When In$_4$AlP$_2$N$_3$ (Imm2, No. 44) is calculated with PET-MAD-S 1.6 (machine-learned potential), the bulk modulus is 106 GPa.
When ordered Sn$_{0.25}$Si$_{0.375}$Ge$_{0.375}$ (Cm, No. 8) is calculated with HSE06, the volume is 24.3 Å³ per atom.
We ran r2SCAN on Mg$_2$Cd$_2$HgTe$_5$ (R3m, No. 160) (at p = 4.5 GPa) (remark: without LO-TO splitting) and found that its top optical phonon is 302 cm⁻¹.
When Nb$_5$Mo (Cmmm, No. 65) is calculated with PBEsol, the volume is 17.1 Å³ per atom.
When Al$_2$SSe$_2$ (Cm, No. 8) is calculated with PBEsol, the volume is 23.4 Å³ per atom.
We ran r2SCAN on wolframite-type InTaO$_4$ (uniaxial strain ∥ [010]: -0.5%) and found that its lowest optical phonon at the zone centre (negative if imaginary) is 108.6 cm⁻¹, its mean electronic relative permittivity is 4.497 and its long-wavelength refractive index (mean over directions) is 2.120.
When Mo$_6$AgNi (Pm$\bar{3}$, No. 200) is calculated with MACE-MPA-0 (machine-learned potential), the lowest optical phonon at the zone centre (negative if imaginary) is 88.36 cm⁻¹.
When NbTi$_3$Si$_2$Ge$_2$ (Pm, No. 6) is calculated with rMS-RPBEl (remark: doubtful: it includes the strain energy of another functional's geometry), the energy of formation is -0.62 eV per atom.
When SrBi$_2$O$_4$ (R$\bar{3}$m, No. 166) (uniaxially strained by +4.5% along [11$\bar{2}$0], zero transverse strain) is calculated with GW (G0W0 from HSE06), the calculated band gap is 3.51 eV.
When V3Mo5 (P4/mmm) (-1.5% biaxial strain in the (001) plane) is calculated with HSE06, the density of states within about 0.2 eV of the Fermi level is 0.435 states/eV per atom, the energy relative to the unstrained cell is 11.23 meV/atom and the mean in-plane stress, positive in tension is -8.575 GPa.
We ran PBEsol on ScInSe$_3$ (P2$_1$/m, No. 11) and found that its lowest optical phonon at the zone centre (negative if imaginary) is 24.78 cm⁻¹.
We ran PBEsol on Hf$_2$RuTiO$_8$ (Cmmm, No. 65) and found that its energy of formation is -2.78 eV per atom.
When ordered Mg$_{0.4}$Zn$_{0.6}$S (I$\bar{4}$m2, No. 119) (in the Mg$_2$Zn$_3$Se$_5$ lattice) is calculated with optB86b-vdW, the calculated band gap is 1.86 eV.
When Cs$_2$Rb$_2$Mg$_3$CdP$_4$ (Fmm2, No. 42) is calculated with r2SCAN, the density is 3.649 g/cm³, the mean distance to the nearest neighbour is 2.940 Å, the lattice constant a is 9.006 Å, the lattice constant b is 9.011 Å, the lattice constant c is 16.73 Å and the mean distance from Mg to its 4 nearest neighbours is 2.651 Å.
We ran rMS-RPBEl on Co$_5$As (Cmmm, No. 65) and found that its density of states within about 0.2 eV of the Fermi level is 0.794 states/eV per atom, its spin polarisation near the Fermi level is -46.83 % and its largest spin moment on one atom is 1.566 μB.
When Nb5Si (Cmmm) is calculated with r2SCAN, the lowest optical phonon at the zone centre (negative if imaginary) is 97.85 cm⁻¹.
We ran PBEsol+DMFT on WRu (Cmmm, No. 65) and found that its largest lasting moment of a d shell in the paramagnet is 0.016 μB, its largest instantaneous moment of a d shell is 1.510 μB and its mass enhancement of the quasiparticles is 1.056.
When Ni$_3$WB$_4$ (Cm, No. 8) is calculated with r2SCAN+rVV10, the density of states within about 0.4 eV of the Fermi level is 0.395 states/eV per atom and the energy of mixing from WB and NiB in the Cmcm structure is 102.4 meV/atom.
We ran r2SCAN+D3(BJ)-ATM on LaAgOSe (P4/nmm, No. 129) (remark: without LO-TO splitting) and found that its top optical phonon is 440 cm⁻¹.
We ran HSE06 on rhombohedral LaAlO$_3$ (R$\bar{3}$c, No. 167) (uniaxially strained by +2% along [11$\bar{2}$0], zero transverse strain) and found that its calculated smallest direct gap is 5.106 eV. Experiment gives unstrained LaAlO3 (perovskite, R-3c) a band gap of 5.6 eV.
We ran r2SCAN+D3(BJ) on InGaSSe (R3m, No. 160) ((0001) in-plane biaxial strain of -3%) and found that its calculated band gap is 1.52 eV.
When PtZn$_2$Ga (P4/mmm, No. 123) is calculated with r2SCAN+SOC, the volume is 14.8 Å³ per atom.
When CaSnC$_4$N$_4$S$_4$ (C2, No. 5) is calculated with r2SCAN (remark: doubtful), the hole mass (harmonic mean over directions) is 1.190 m_e.
When LaTiRh$_2$Zn (I$\bar{4}$m2, No. 119) is calculated with r2SCAN+rVV10, the energy of formation is -0.65 eV per atom.
We ran r2SCAN on VIrPd (P6$_3$/mmc, No. 194) and found that its energy of formation is -0.20 eV per atom.
We ran HISS on ordered CdS$_{0.25}$Se$_{0.75}$ (R3m, No. 160) ((0001) in-plane biaxial strain of -2%) and found that its volume is 27.0 Å³ per atom.
When Y$_3$N (R$\bar{3}$c, No. 167) is calculated with vdW-DF-cx, the density of states within about 0.2 eV of the Fermi level is 1.143 states/eV per atom.
We ran r2SCAN on CsKPdI$_4$ (Pmmm, No. 47) and found that its highest zone-centre vibration of the computed cell is 200.2 cm⁻¹.
We ran r2SCAN+D3(BJ) on alpha-MgCl$_2$ (R$\bar{3}$m, No. 166) and found that its volume is 21.8 Å³ per atom. As measured, MgCl2 (R-3m) has a volume of 21.88 Å³/atom (diffraction).
When TaPd$_2$ (Immm, No. 71) ((100) in-plane biaxial strain of -0.75%) is calculated with vdW-DF-cx, the volume is 15.2 Å³ per atom. As measured, unstrained TaPd2 (Immm) has a volume of 15.36 Å³/atom (diffraction).
When Na$_2$PtS$_2$ (Immm, No. 71) is calculated with mBJ, the hole mass (harmonic mean over directions) is 1.512 m_e.
We ran r2SCAN on Sr$_2$IrCd (Cm, No. 8) ((001) in-plane biaxial strain of +1.5%) and found that its density of states within about 0.2 eV of the Fermi level is 0.686 states/eV per atom, its mean Fermi velocity is 4.201 10⁵ m/s, its energy relative to the unstrained cell is 5.238 meV/atom and its mean in-plane stress, positive in tension is 1.516 GPa.